DFT results

brucite MgH2O2 (space group P-3m1) | PBE+D3(BJ) | single-crystal elastic constant C13: 14.15 GPa | single-crystal elastic constant C33: 77.73 GPa | single-crystal elastic constant C44: 29.17 GPa | Poisson's ratio from the Hill-averaged bulk and shear moduli: 0.199; vs experiment: C13 12 GPa (brucite, trigonal, single crystal, 300 K, Brillouin scattering), C33 46.3 GPa (brucite, trigonal, single crystal, 300 K, Brillouin scattering), C44 21.7 GPa (brucite, trigonal, single crystal, 300 K, Brillouin scattering)